According to DFT-r2SCAN, monoclinic CrMoF6 (P21/c, monoclinic) has a volume of 12.8 Å³ per atom.
According to HSE06+D3, hexagonal RbVCl3 (P63/mmc, hexagonal) has a volume of 24.5 Å³ per atom. As measured, RbVCl3 (P63/mmc) has a volume of 25.77 Å³/atom (diffraction).
At the r2SCAN+rVV10 level, monoclinic KSb (P21/c, monoclinic) shows a volume of 37.5 Å³ per atom. When it is measured, the volume is 37.95 Å³/atom (diffraction).
According to DFT-PBE, monoclinic zirconia (ZrO2) (C2/m, monoclinic) has a volume of 15.1 Å³ per atom. Experiment gives ZrO2 (P21/c) a volume of 11.88 Å³/atom (diffraction).